Calculated properties

Compound; Symmetry; Case; Functional; Remark; Volume per atom [A^3/atom]; measured
MoO3; Cmcm, orthorhombic; at 4 GPa; r2SCAN+rVV10; -; 11; MoO3 (Pnma) at ambient pressure: volume = 12.69 Å³/atom (diffraction)
TaV2N3; I4/mmm; -; GGA-PBEsol; -; 9; -
ordered Ge0.4Si0.6C; R3m, rhombohedral; -; PET-OMAD-S (machine-learned potential); -; 11; -
MgCdSSe; R3m; -; PET-OMat-S (machine-learned potential); -; 26; -
ordered Zn0.5Hg0.5Se; P4/mmm, tetragonal; at 1.5 GPa; MACE-MPA-0 (machine-learned potential); -; 22; -
Rb2TeO3; C2/m; +1% biaxial strain in the (010) plane; GGA-PBEsol; -; 23; unstrained Rb2TeO3 (C2/m): volume = 22.73 Å³/atom (diffraction)
rutile WO2; -; -; GGA-PBEsol; -; 11; WO2 (P21/c): volume = 11.09 Å³/atom (diffraction)
HfZr2WC4; Cm, monoclinic; -; PET-OMAD-S (machine-learned potential); -; 12; -
Sn3SiSe8; P-3m1; -0.75% biaxial strain in the (0001) plane; PBE+D3(BJ); -; 24; -
ordered InAs0.25Sb0.75; Cmmm, orthorhombic; -; r²SCAN; -; 26; -
ilmenite-type CoMnO3; -; +3% uniaxial strain along [0001]; PET-OMat-S (machine-learned potential); -; 10; -
Hg2AuBi; F-43m, cubic; at 3 GPa; r²SCAN; -; 23; -
H4MnO2Br2; C2/m, monoclinic; +1% uniaxial strain along [010]; r²SCAN; not the ground state; 15; -
ordered SnS0.25Se0.5Te0.25; Pm, monoclinic; -; rev-vdW-DF2; -; 28; -
Ge2SiN4; I-42d, tetragonal; +1% biaxial strain in the (001) plane; GGA-PBE; -; 11; -
AgAsSe2; R-3m, rhombohedral; -; r2SCAN+D3(BJ); -; 21; volume = 22.54 Å³/atom (diffraction)